Calculated properties

InGaCdO$_{4}$ (space group R3m) | HSE06@PBE | theoretical widest DOS gap near the Fermi level E$_{F}$: 2.210 eV | theoretical electronic gap between occupied and empty levels: 2.210 eV
alpha-quartz germanium dioxide (space group P3$_{2}$21), neutral vacant O site (Va$_{O}$), 27-atom simulation cell | LDA | theoretical widest DOS gap near the Fermi level E$_{F}$: 3.118 eV | theoretical electronic gap between occupied and empty levels: 3.118 eV [measured: undoped GeO2 (hexagonal, quartz type, P3121): band gap 6.6 eV]
CdZnSe2 (space group P-4m2), neutral Zn-on-Cd antisite, 32-atom cell | GGA-PBEsol | theoretical widest DOS gap near the Fermi level E$_{F}$: 0.747 eV | theoretical electronic gap between occupied and empty levels: 0.747 eV [measured: undoped CdZnSe2 (alloy, F-43m): band gap 2.1 eV (experimental value quoted from Adachi's 2009 compilation)]
Ga$_{3}$Al$_{3}$As$_{5}$Sb (space group P3m1) | r²SCAN | theoretical widest DOS gap near the Fermi level E$_{F}$: 0.315 eV | theoretical electronic gap between occupied and empty levels: 0.315 eV
rubidium hexafluorosilicate (space group Fm$\bar{3}$m), Cl incorporated on the F sublattice (Cl$_{F}$), 1 out of 24 | SCAN | theoretical widest DOS gap near the Fermi level E$_{F}$: 6.900 eV | theoretical electronic gap between occupied and empty levels: 6.900 eV
copper(I) iodide (space group P3m1), Te incorporated on the I sublattice (Te$_{I}$) (site 3 of 6), dopant: Te, 5.56% | HSE | theoretical widest DOS gap near the Fermi level E$_{F}$: 2.409 eV | theoretical electronic gap between occupied and empty levels: 0.000 eV [measured: undoped CuI (sphalerite, F-43m): band gap 2.95 eV (298 K, direct)]
YScSi2O7 (space group C2), Bi substituting for Si, 1 in 6 | vdW-DF-cx | theoretical widest DOS gap near the Fermi level E$_{F}$: 2.831 eV | theoretical electronic gap between occupied and empty levels: 0.457 eV
ZrSiC$_{2}$ (space group R3m), As incorporated on the C sublattice (As$_{C}$) (next to 1 Si), +3.6% biaxial strain in the (0001) plane (indexed on the ordered cell), 1 in 14 | GGA-PBEsol | theoretical widest DOS gap near the Fermi level E$_{F}$: 0.665 eV | theoretical electronic gap between occupied and empty levels: 0.000 eV
ordered Ga$_{0.5}$Al$_{0.5}$N (space group P3m1), -2% biaxial strain in the (0001) plane | PBE+D3(BJ) | theoretical widest DOS gap near the Fermi level E$_{F}$: 3.053 eV | theoretical electronic gap between occupied and empty levels: 3.053 eV
CsAg$_{3}$S$_{2}$ (space group C2/m), Cl incorporated on the S sublattice (Cl$_{S}$) (site 1 of 2), dopant: Cl, 12.5% | GGA-PBE | theoretical widest DOS gap near the Fermi level E$_{F}$: 0.417 eV | theoretical electronic gap between occupied and empty levels: 0.000 eV
defect chalcopyrite mercury thiogallate (space group I$\bar{4}$) | GGA-PBE | theoretical widest DOS gap near the Fermi level E$_{F}$: 1.669 eV | theoretical electronic gap between occupied and empty levels: 1.669 eV [measured: band gap 2.84 eV (300 K, same data interpreted as direct gap, unpolarized, optical measurements)]
SiC7 (space group P-42m), under -1% of biaxial strain in the (001) plane | HSE06@PBE | theoretical widest DOS gap near the Fermi level E$_{F}$: 3.637 eV | theoretical electronic gap between occupied and empty levels: 3.637 eV
bismuth arsenate (space group P2$_{1}$/c), neutral vacant O site (Va$_{O}$) (site 3 of 4), 24-atom simulation cell | mBJ | theoretical widest DOS gap near the Fermi level E$_{F}$: 4.386 eV | theoretical electronic gap between occupied and empty levels: 4.386 eV
zinc-blende ZnO, neutral F interstitial defect (F$_{i}$), 32-atom simulation cell | revPBE+D3(BJ) | theoretical widest DOS gap near the Fermi level E$_{F}$: 0.965 eV | theoretical electronic gap between occupied and empty levels: 0.000 eV [measured: undoped ZnO (zinc blende, F-43m): band gap 3.27 eV]
Al$_{3}$SbAs$_{2}$ (space group P3m1) | HSE03 | theoretical widest DOS gap near the Fermi level E$_{F}$: 1.265 eV | theoretical electronic gap between occupied and empty levels: 1.265 eV
GaAlB4N6 (space group Cm) | HSEsol | theoretical widest DOS gap near the Fermi level E$_{F}$: 5.582 eV | theoretical electronic gap between occupied and empty levels: 5.582 eV
ordered WS$_{0.5}$Se$_{0.5}$Te (space group P3m1), As incorporated on the S sublattice (As$_{S}$), 1 out of 4 | r2SCAN+rVV10 | theoretical widest DOS gap near the Fermi level E$_{F}$: 0.206 eV
ordered Mg$_{0.5}$Zn$_{0.5}$Se (space group R3m), neutral interstitial Zn (Zn$_{i}$), 28-atom simulation cell | GGA-PBEsol | theoretical widest DOS gap near the Fermi level E$_{F}$: 0.944 eV | theoretical electronic gap between occupied and empty levels: 0.870 eV
ordered Ge$_{0.25}$Si$_{0.75}$O$_{2}$ (space group P2/m) | HSE06@PBE | theoretical widest DOS gap near the Fermi level E$_{F}$: 5.516 eV | theoretical electronic gap between occupied and empty levels: 5.516 eV
Zn6Se3TeS2 (space group P2), P substituting for Se (site 1 of 2), 1 in 6 | r2SCAN+D3(BJ)-ATM | theoretical widest DOS gap near the Fermi level E$_{F}$: 0.876 eV | theoretical electronic gap between occupied and empty levels: 0.000 eV
Si2GeN4 (space group P1), neutral N vacancy (site 9 of 16), 28-atom cell | GGA-PBEsol (remark: doubtful) | theoretical widest DOS gap near the Fermi level E$_{F}$: 0.859 eV
BiSb$_{5}$Te$_{9}$ (space group P1) | HSE | theoretical widest DOS gap near the Fermi level E$_{F}$: 0.565 eV | theoretical electronic gap between occupied and empty levels: 0.565 eV
ordered Sn$_{0.2}$Si$_{0.8}$C (space group R3m) | GGA-PBE | theoretical widest DOS gap near the Fermi level E$_{F}$: 1.029 eV | theoretical electronic gap between occupied and empty levels: 1.029 eV
bismuth pentafluoride (space group I4/m) | revPBE+D3(BJ) | theoretical widest DOS gap near the Fermi level E$_{F}$: 3.685 eV | theoretical electronic gap between occupied and empty levels: 1.767 eV
chromium(III) fluoride (space group R$\bar{3}$c), Zn incorporated on the Cr sublattice (Zn$_{Cr}$), 1 out of 8 | PBE0 | theoretical widest DOS gap near the Fermi level E$_{F}$: 3.717 eV | theoretical electronic gap between occupied and empty levels: 0.000 eV | cell spin magnetic moment: 20 Bohr magnetons | maximum local spin moment: 2.866 Bohr magnetons
zirconia (space group P4$_{2}$/nmc), N incorporated on the O sublattice (N$_{O}$), 1 out of 16 | HSE06@PBE | theoretical widest DOS gap near the Fermi level E$_{F}$: 3.048 eV | theoretical electronic gap between occupied and empty levels: 1.623 eV | cell spin magnetic moment: 1 Bohr magnetons | maximum local spin moment: 0.227 Bohr magnetons [measured: undoped ZrO2 (tetragonal, P42/nmc): band gap 5.8 eV]
K2SnBr6 (space group P21/c), Se substituting for Br (site 3 of 3), 8.33% Se | HSE06@PBE (remark: doubtful: the cells may differ in a second way, such as a distortion that only some of them made, so their differences needn't come from the stated change) | theoretical widest DOS gap near the Fermi level E$_{F}$: 2.116 eV | theoretical electronic gap between occupied and empty levels: 1.488 eV
MgZn$_{5}$O$_{6}$ (space group P3m1), neutral Li interstitial defect (Li$_{i}$), 36-atom simulation cell | r²SCAN (remark: doubtful) | theoretical widest DOS gap near the Fermi level E$_{F}$: 1.144 eV
wurtzite CdTe (space group P63mc), Mn substituting for Cd, under +1.6% of biaxial strain in the (0001) plane, 12.5% Mn | HSE03 | theoretical widest DOS gap near the Fermi level E$_{F}$: 1.352 eV | theoretical electronic gap between occupied and empty levels: 1.352 eV | cell spin magnetic moment: 5 Bohr magnetons | maximum local spin moment: 4.454 Bohr magnetons [measured: CdTe (P63mc): band gap 1.47 eV (film, UV-Vis absorption)]
gallium phosphide (space group P3m1), O incorporated on the P sublattice (O$_{P}$), 1 out of 18 | GGA-PBE | theoretical widest DOS gap near the Fermi level E$_{F}$: 0.272 eV | theoretical electronic gap between occupied and empty levels: 0.000 eV [measured: undoped GaP (zinc-blende, F-43m): band gap 2.3 eV (indirect)]
Ge$_{2}$Si (space group C2/m), neutral Ge on the Si site (Ge$_{Si}$), biaxial ε$_{∥}$ = +0.5% in (001) ({311} in cubic indices), 36 atoms/cell | HSEsol | theoretical widest DOS gap near the Fermi level E$_{F}$: 1.141 eV | theoretical electronic gap between occupied and empty levels: 1.141 eV
ordered K$_{0.5}$Na$_{0.5}$I (space group R$\bar{3}$m) | HSE06@PBE | theoretical widest DOS gap near the Fermi level E$_{F}$: 4.753 eV | theoretical electronic gap between occupied and empty levels: 4.753 eV